layered hexagonal phase of ZnO with a calcium cation fraction of 8.33%, constrained to stay flat, wz (0001) in-plane lattice, ε_∥ = -2%, 1 SQS, Zn44Ca4O48; LDA (remark: not checked against measurements); lattice constant a: 3.166 Å; lattice constant c: 5.328 Å
iridium monosilicide (Pnma), structure type MnP, cell edges c > a > b; PBEsol; lattice constant a: 5.533 Å; lattice constant b: 3.225 Å; lattice constant c: 6.274 Å [measured: a = 5.546 Å (powder, on the paper's own axes)]
zinc blende ZnO co-doped with 25% Li and 25% In on the cation sites, fully relaxed, single Zn24Li12In12O48 SQS; PBEsol (remark: not checked against measurements); lattice constant a: 4.619 Å
zinc blende AlN co-doped with 4.17% Ga and 4.17% La on the cation sites, fully relaxed, single Al44Ga2La2N48 SQS; LDA (remark: not checked against measurements); lattice constant a: 4.394 Å
Pca2₁ ZrO2 with Y on 6.25% and V on 6.25% of the cation sites, fully relaxed, single Zr28Y2V2O64 SQS; r2SCAN+rVV10 (remark: not checked against measurements); lattice constant a: 5.311 Å; lattice constant b: 5.065 Å; lattice constant c: 5.095 Å
wurtzite-structure ZnS with 25% of its cation sites occupied by Ca, fully relaxed, single Zn36Ca12S48 SQS; r²SCAN (remark: not checked against measurements); lattice constant a: 3.989 Å; lattice constant c: 6.309 Å
layered hexagonal (held flat) GaN with Mg on 16.7% of the cation sites and Sn on 16.7% of the cation sites, stress-free, one quasi-random Ga32Mg8Sn8N48 cell; r2SCAN+rVV10 (remark: not checked against measurements); lattice constant a: 3.410 Å; lattice constant c: 4.649 Å